Calculated properties

Crystal	Space group	Case	Functional	Remark	Result	experiment
rhombohedral aluminium carbide	-	-	PBE0	-	cell volume per atom 11 Å³/atom	volume = 11.42 Å³/atom (diffraction)
Na4CdP2	R-3m	(10-11) surface	DFT (r2SCAN)	-	γ_surf 0.3 J/m²	-
Sc-Ag compound Sc5Ag3	P4/mmm, No. 123	(111) slab	DFT (r2SCAN)	-	γ_surf 1.3 J/m²	-
crednerite CuMnO2	-	-	r2SCAN+U, with HSE06's ε∞	-	static dielectric constant ε0 9	-
CaMn4Al8	I4/mmm	-	DFT (r2SCAN)	-	crystallographic density Dx 3.81 g cm⁻³; energy above the convex hull of competing phases 16 meV per atom; cohesive energy (E_coh) 3.66 eV atom⁻¹; density of states at the Fermi level 0.44 per eV per atom	-
CaGa10O16 (calcium gallium oxide)	R3m, No. 160	temperature: 300, grain: 20	Boltzmann equation in PBEsol	-	isotropic average of κph at T = 300 K from the Peierls-Boltzmann equation at the PBEsol level 4.64 W m-1 K-1; lattice thermal conductivity along the least conductive direction at 300 K (BTE, PBEsol) 4.11 W m-1 K-1; ratio of highest to lowest directional lattice thermal conductivity at 300 K from the Boltzmann transport equation with PBEsol 1.39; phonon ⟨Γ/ω⟩ at 300 K (PBEsol, BTE) 2.67 %; fraction of lattice thermal conductivity due to wave-like tunneling at 300 K from the Boltzmann transport equation with PBEsol 16.47 %; κl,avg (300 K, grain size 20 nm, BTE/PBEsol) 2.07 W m-1 K-1	-
Y2InSe (yttrium indium selenide)	Cmcm, No. 63	-	DFT (r2SCAN)	-	cell volume per atom 26 Å³/atom	-
lithium niobite	P6_3/mmc, No. 194	-	Boltzmann equation in r2SCAN	-	off-diagonal fraction κOD/κL at 300 K (BTE, r2SCAN) 0.75 %; κL,max/κL,min at 300 K (r2SCAN, BTE) 5.21; minimum over directions of the r2SCAN lattice thermal conductivity (LTC) at 300 K 5.34 W m-1 K-1; r2SCAN BTE mode-averaged phonon linewidth normalized by frequency at 300 K 1.54 %; isotropic average of the lattice thermal conductivity tensor at 300 K (Boltzmann transport, r2SCAN meta-GGA) 20.33 W m-1 K-1	-
ordered Bi2Te1.5Se1.5	R3m, No. 160	temperature: 600, bands: hse06, doping: 20	Boltzmann transport in two models of scattering (r2SCAN's bands fitted to HSE06's, with spin-orbit coupling)	-	two-signed Seebeck coefficient at 600 K 9 uV/K	-
Ge3Se4	C2/m, No. 12	-	hybrid DFT (HSE06)	-	calculated bandgap energy 0.0 eV	-
GeSiS3	P21/c	gap: HSE06, wavelength: 193, period: 100, width: 30, height: 270	r2SCAN with the gap of HSE06, with independent particles	-	real part of the film's complex refractive index at 193 nm 2.55; extinction coefficient k of the film at 193 nm 1.72	-
Mg2VO3	P-3m1	-	Boltzmann equation in the hybrid HSE06	without scattering by spins	κL anisotropy (max/min) at 300 K from the HSE06 phonon BTE 1.35; lowest directional lattice thermal conductivity at 300 K from the Boltzmann transport equation with HSE06 23.76 W m-1 K-1; HSE06 lattice thermal conductivity κ_lat at 300 K, averaged over x, y and z 29.35 W m-1 K-1	-
Sc5SiSe5	Cm	-	DFT (r2SCAN)	-	cell volume per atom 22 Å³/atom	-
ordered In0.5Al0.5Sb	I-42d, No. 122	temperature: 900, bands: hse06, carriers: holes, doping: 19	perturbation theory (r2SCAN)	-	ε∞ (AMSET input) 12.0	-
AgTaWO6 (silver tantalum tungsten oxide)	R3, No. 146	-	the Bethe-Salpeter equation for an X-ray absorption spectrum (on r2SCAN's bands)	at one of O's 2 sites	Bethe–Salpeter O 1s photoabsorption cross section at the lowest-energy peak 1.75 Mb	-
actinium nitride	P6_3mc, No. 186	(21-30) slab	r2SCAN+rVV10	-	γ_surf 0.9 J/m²	-
CsAg(SeO4)2	C2/m	-	DFT (r2SCAN)	-	max. principal κL (300 K, BTE, r2SCAN) 2.43 W m-1 K-1	-
Ta2NiAs (tantalum nickel arsenide)	P2_1/m, No. 11	-	DFT (r2SCAN)	-	magnetic moment per atom 0.0 μB per atom	-
K2NiF4-type potassium tetrafluorocobaltate(II)	I4/mmm, No. 139	-	DFT (r2SCAN)	-	ΔHf -2.7 eV atom⁻¹	-
ZrTa3B4 (zirconium tantalum boride)	Pmm2, No. 25	-	DFT (r2SCAN)	-	shear modulus G 201 GPa; modulus of elasticity in tension 481 GPa	-
AgCuHgSiSe4	I-4, No. 82	-	DFT (r2SCAN)	-	bulk modulus B0 60 GPa	-
Gd2HgO4 (gadolinium mercury oxide)	C2/m, No. 12	-	DFT (r2SCAN)	-	crystallographic density Dx 8.87 g cm⁻³; energy above the convex hull of competing phases -37 meV per atom; cohesive energy (E_coh) 5.65 eV atom⁻¹	-
Ga2BiP (gallium bismuth phosphide)	I-42d, No. 122	-	hybrid DFT (HSE06)	-	largest eigenvalue of the κl tensor at 300 K (HSE06 + BTE) 12.97 W m-1 K-1	-
Ba4Tm6O13	Iba2	-	at 0 K, r2SCAN	-	largest clamped electro-optic coefficient 3.75 pm/V; maximum clamped EO figure of merit n³r/εr (εr in the field direction) 1.43 pm/V; constant-strain EO figure of merit n³r in the most favorable direction 27.8 pm/V	-
NaAlS2 (sodium aluminum sulfide)	I-42d, No. 122	-	TASK	-	calculated difference between the minimum direct gap and the fundamental gap with the TASK functional 0.00 eV	-
Ba-Cu-Sn compound BaCu2Sn2	C2/m, No. 12	(71-1) slab	r2SCAN+rVV10	-	γ_surf 0.8 J/m²	-
TiSn2O6	P42/mnm	-	Boltzmann equation in r2SCAN	-	off-diagonal fraction κOD/κL at 300 K (BTE, r2SCAN) 2.84 %; κL,max/κL,min at 300 K (r2SCAN, BTE) 1.19; lowest directional κL at 300 K (r2SCAN, phonon BTE) 17.65 W m-1 K-1; r2SCAN BTE mode-averaged phonon linewidth normalized by frequency at 300 K 1.43 %; κl,avg at T = 300 K (r²SCAN) 18.8 W m-1 K-1	-
Hf-Co-Be compound HfCoBe	Pnma, No. 62	-	r2SCAN, harmonic	-	highest r2SCAN phonon frequency 552 1/cm; lowest r2SCAN phonon frequency at zone-boundary points q = G/2 (negative if imaginary) 55 1/cm; upper-to-lower edge frequency ratio of the lowest phonon band gap (r2SCAN, 1 if no gap) 1.77; volumetric heat capacity at 298 K in the harmonic approximation (r2SCAN) 2.712 MJ/(m³·K)	-
L10 CrPt	-	-	r2SCAN+rVV10	-	cell volume per atom 14 Å³/atom	-
silicon ditelluride	I-42d, No. 122	-	a calculation of effective masses (r2SCAN on HSE06+D3's structure, without spin-orbit coupling)	-	splitting between the top two valence bands at the VBM 0.40 eV	-
alpha-Bi2O2(SeO3)	Aem2, No. 39	-	r2SCAN+D4	-	bulk modulus B0 49 GPa	-
K2NiF4-type Ba2ZrO4	-	-	r2SCANh	-	calculated bandgap energy 4.5 eV	-